| compound | symmetry | case | theory | average volume per atom [Å3/atom] | experiment |
|---|---|---|---|---|---|
| ThTe2I2 | C2/m | - | r2SCAN+rVV10 | 40.1 | volume = 39.44 Å³/atom (diffraction) |
| NbSeS | R3m | no spin | PBE | 23.0 | - |